Task: estimate the vdW-DF3-opt2 result for CuSiO3·H2O dioptase.
Answer: site-resolved spin magnetic moment of Cu 0.60 Bohr magnetons

When KCuF3 (I4/mcm) is measured, the ordered moment is 0.48 μB (polytype a, for Cu).
Q: What does B3LYP give for perovskite KCuF3 (I4/mcm)?
A: The site-resolved spin magnetic moment of Cu is 0.79 Bohr magnetons.

Task: estimate the HSEsol result for Cs2CuCl4 (Pnma, No. 62).
Answer: site-resolved spin magnetic moment of Cu 0.65 Bohr magnetons

Q: What does MS2 give for CuCd(SeO3)2 (P21/c, No. 14)?
A: The site-resolved spin magnetic moment of Cu is 0.69 Bohr magnetons.

As measured, Cu4O3 (I41/amd) has an ordered moment of 0.46 μB (for Cu, on Cu²⁺, the only magnetic site, by neutron diffraction, on a natural single crystal).
Q: What does PBEsol with its own U and V give for paramelaconite (Cu4O3) (single point on the r2SCAN geometry)?
A: The site-resolved spin magnetic moment of Cu is 0.67 Bohr magnetons.

Task: estimate the optB88-vdW result for Ba2CuTeO6 (C2/m, No. 12).
Answer: site-resolved spin magnetic moment of Cu 0.52 Bohr magnetons

In experiments on CuCl2 (C2/m), the ordered moment is 0.5 μB (monoclinic layered, for Cu, 2 K, neutron powder diffraction).
Q: What does rVV10 give for tolbachite (CuCl2) (C2/m)?
A: The site-resolved spin magnetic moment of Cu is 0.47 Bohr magnetons.

Q: What does PBE0 give for Cu3CdTi4O12 (Im-3, No. 204)?
A: The site-resolved spin magnetic moment of Cu is 0.74 Bohr magnetons.

When CuO (C2/c) is measured, the ordered moment is 0.65 μB (for Cu).
Task: estimate the r2SCAN+U result for monoclinic CuO (C2/c, No. 15).
Answer: site-resolved spin magnetic moment of Cu 0.64 Bohr magnetons

Measurements on BaY2CuO5 (Pnma) find an ordered moment of 0.55 μB (orthorhombic Pnma, for Cu, neutron diffraction).
Q: What does LDA give for Y-211 (BaY2CuO5)?
A: The site-resolved spin magnetic moment of Cu is 0.51 Bohr magnetons.

Q: What does SCAN give for Cu3Mg(OH)6Cl2 (P-3m1, No. 164)?
A: The site-resolved spin magnetic moment of Cu is 0.71 Bohr magnetons.

Q: What does PBE give for thiospinel CuV2S4?
A: The site-resolved spin magnetic moment of Cu is 0.00 Bohr magnetons and the site-resolved spin magnetic moment of V is 1.14 Bohr magnetons.

Q: What does MS2 give for CuAl2O4 spinel?
A: The site-resolved spin magnetic moment of Cu is 0.71 Bohr magnetons.

Task: estimate the r2SCAN+D3 result for Sr2CuO2Br2 (I4/mmm, No. 139).
Answer: site-resolved spin magnetic moment of Cu 0.50 Bohr magnetons

Experiment gives Ca2CuO3 (Immm) an ordered moment of 0.09 μB (quasi one-dimensional corner-sharing Cu-O chain structure, single crystal, for Cu, zero-field muon spin relaxation).
Q: What does revTPSS give for Ca2CuO3 (Immm)?
A: The site-resolved spin magnetic moment of Cu is 0.35 Bohr magnetons.

Task: estimate the r2SCAN+D3 result for BaTm2CuO5 (Pnma, No. 62) (remark: 4f moments left out).
Answer: site-resolved spin magnetic moment of Cu 0.63 Bohr magnetons

Task: estimate the r²SCAN result for CuHg(SeO3)2 (P21/c, No. 14).
Answer: site-resolved spin magnetic moment of Cu 0.67 Bohr magnetons

Q: What does B3LYP give for BaNd2CuO5 (P4/mbm) (remark: 4f moments left out)?
A: The site-resolved spin magnetic moment of Cu is 0.65 Bohr magnetons.

In experiments on Ba2Cu3O4Cl2 (I4/mmm), the ordered moment is 0.61 μB (for Cu, the larger of two copper sites' nearly equal moments, at 5 K, by neutron diffraction, on a powder).
Q: What does vdW-DF-cx give for Ba2Cu3O4Cl2 (I4/mmm)?
A: The site-resolved spin magnetic moment of Cu is 0.42 Bohr magnetons.

Experiment gives CuF2 (P21/c) an ordered moment of 0.75 μB (for Cu, at 1.9 K, by neutron diffraction, on a powder).
Q: What does MS2 give for monoclinic CuF2?
A: The site-resolved spin magnetic moment of Cu is 0.76 Bohr magnetons.

As measured, CuWO4 (P-1) has an ordered moment of 0.67 μB (for Cu).
Task: estimate the HSE06 result for triclinic CuWO4.
Answer: site-resolved spin magnetic moment of Cu 0.77 Bohr magnetons

Experimentally, CuSO4 (Pnma) has an ordered moment of 0.8 μB (CuSO4 type, for Cu, neutron diffraction).
Task: estimate the LAK result for chalcocyanite (CuSO4).
Answer: site-resolved spin magnetic moment of Cu 0.75 Bohr magnetons

Task: estimate the optB88-vdW result for Tl-2212 (Tl2Ba2CaCu2O8).
Answer: site-resolved spin magnetic moment of Cu 0.00 Bohr magnetons

Task: estimate the r2SCAN+D3 result for BaDy2CuO5 (Pnma, No. 62) (remark: 4f moments left out).
Answer: site-resolved spin magnetic moment of Cu 0.63 Bohr magnetons

Experiment gives Sr2CuO2Cl2 (I4/mmm) an ordered moment of 0.34 μB (for Cu, neutron diffraction).
Task: estimate the PBEsol result for Sr2CuO2Cl2 (I4/mmm).
Answer: site-resolved spin magnetic moment of Cu 0.00 Bohr magnetons

Task: estimate the B3LYP result for inverse spinel CuFe2O4 (Imma).
Answer: site-resolved spin magnetic moment of Cu 0.69 Bohr magnetons and site-resolved spin magnetic moment of Fe 3.92 Bohr magnetons

Q: What does rev-vdW-DF2 give for Ba2YCu4O8 (Y124)?
A: The site-resolved spin magnetic moment of Cu is 0.00 Bohr magnetons.

Q: What does r²SCAN give for green phase BaEr2CuO5 (remark: 4f moments left out)?
A: The site-resolved spin magnetic moment of Cu is 0.63 Bohr magnetons.

Task: estimate the BLYP result for Sm-211 (BaSm2CuO5) (remark: 4f moments left out).
Answer: site-resolved spin magnetic moment of Cu 0.53 Bohr magnetons

Task: estimate the BEEF-vdW result for Rb2CuCl4 (Cmce, No. 64).
Answer: site-resolved spin magnetic moment of Cu 0.51 Bohr magnetons

Q: What does PBE+D3 give for francisite (BiCu3O2(SeO3)2Cl)?
A: The site-resolved spin magnetic moment of Cu is 0.57 Bohr magnetons.

Task: estimate the HSEsol result for CaCuP2O7 (P21/c, No. 14).
Answer: site-resolved spin magnetic moment of Cu 0.78 Bohr magnetons